Calculated properties

[DFT-r2SCAN] La2Pt2O7 in Fd-3m, #227, (211) surface plane: WF = 4.85 eV
[DFT-HSE06] TiS3 in P21/m, #11: calculated VBM–CBM gap = 1.08 eV; vs experiment: band gap = 0.9 eV (77 K, photocurrent spectroscopy)
[DFT-r2SCAN] ZrPt6Ga in P4/mmm, #123: total magnetic moment per atom = 0.00 μB/atom
[Boltzmann equation in r²SCAN+rVV10] Cu2CdGeTe2Se2 in C2: off-diagonal share of the lattice thermal conductivity at 300 K from r2SCAN Boltzmann transport = 2.32 %, r2SCAN Boltzmann-transport lattice thermal conductivity anisotropy (highest/lowest direction) at 300 K = 1.18, smallest eigenvalue of the κL tensor at 300 K (r2SCAN-BTE) = 3.37 W/m·K, mean relative phonon linewidth at 300 K (BTE, r2SCAN) = 2.43 %, direction-averaged lattice thermal conductivity κL at 300 K from dispersion-corrected r2SCAN = 3.73 W/m·K
[a photodiode's simulation (drift-diffusion, with HSE06's gap and AMSET on r²SCAN's bands)] Hf3GeO8 in I-42m (remark: for evenly absorbed light, since the calculation absorbs none): photodiode f_3dB = 0.50 GHz, saturation current density J_sat = 318.7 A/cm²
[DFT-r2SCAN] Ba6Ga2O in P21/c, #14 (remark: the magnetic order is undecided): site magnetic moment (max.) = 0.07 μ_B, magnetisation μ0M = 0.04 T, abs(P(EF)) = 4 %
[r²SCAN+rVV10] Pd2Te in Pnma, (011) surface (remark: perhaps lowered by a distortion): surface energy = 0.70 J m-2
[r²SCAN, harmonic] PdAl in P213, #198: r2SCAN wavenumber of the lowest Γ-point optical phonon (negative when imaginary) = 132 cm-1, highest optical phonon frequency at the Gamma point calculated with r2SCAN without LO/TO splitting = 339 cm-1, softest cell-doubling zone-boundary phonon in r2SCAN (imaginary frequencies given as negative) = 90 cm-1, r2SCAN most negative phonon frequency (0 if no imaginary modes) = 0 cm-1, highest lattice vibrational frequency from the r2SCAN meta-GGA = 360 cm-1, average phonon frequency (r2SCAN) = 206 cm-1
[r²SCAN's bands fitted to HSE06's (with spin-orbit coupling)] Zn2BeO3 in Cmc21, #36, temperature: 600, bands: hse06, carriers: electrons, doping: 19: Eg used (HSE06+SOC) = 3.98 eV
[r²SCAN+rVV10] BiSbTe3 in R3m: density = 6.95 g/cm³, E_compound − E_competing phases = 2 meV atom⁻¹, E_coh per atom = 2.74 eV atom⁻¹
[r²SCAN+U, with HSE06's ε∞] Na6Ni3MnSb2O12 in P2, #3: maximum zone-center phonon frequency with LO-TO splitting = 644 cm-1
[r²SCAN+rVV10] roquesite (CuInS2): formation energy = -0.63 eV atom⁻¹; vs experiment: formation enthalpy = -222 kJ/mol (give or take 0.034, from 902 to 1,110 K, by Knudsen-cell mass spectrometry)
[r²SCAN with the gap of HSE06, with independent particles] NaCa3IrO6 in R-3c, #167: 248 nm k value of the film = 0.17, thin-film refractive index (n) at λ = 248 nm = 1.90
[Boltzmann equation in the hybrid HSE06] Ag3VO4 in C2/c: mean relative phonon linewidth at 300 K (HSE06) = 9.8 %
[DFT-r2SCAN] Pt3Si4 in C2/m, #12, (20-1) surface plane: WF = 4.92 eV
[DFT-PBEsol] Cr2C in P-31m, #162: formation energy = -0.14 eV atom⁻¹
[r²SCAN+rVV10] HfSBr in R3m: reflectivity difference ΔR between polarisations at λ = 633 nm = 7 points
[r²SCAN+rVV10] BiScS3 in R3c: total magnetic moment per atom = 0.00 μB/atom
[DFT-HSE06] Cu3TaTeSe2S in Cm: calculated Eg (direct) = 2.91 eV, calculated E_gap with SO coupling = 2.19 eV, density = 5.94 g/cm³, E_compound − E_competing phases = -1 meV atom⁻¹
[r²SCAN+DMFT at 600 K with a fixed double counting] Mn8Co in I4/mmm, #139: relative change in resistivity for a tenfold reduction in the assumed scattering rate = 3 %, DMFT power factor in the paramagnetic state at 600 K = 0.4 μW/(cm K²), κe(600 K) from paramagnetic DMFT = 11.4 W/m·K
[Meep, on r²SCAN] Y3SnC in Pm-3m, #221: dense-line contrast of the mask = 94.4 %, reticle-induced offset in best focus between two pitches = 12.7 nm
[DFT-r2SCAN] ReRu3 in P63/mmc, #194: bulk modulus B0 = 356 GPa
[DFT-r2SCAN] Ni2AlGe3 in C2221: bulk modulus B0 = 134 GPa
[DFT-r2SCAN] Fe2Pt3Al in P4/mmm, #123 (remark: the magnetic order is undecided): total magnetic moment per atom = 1.19 μB/atom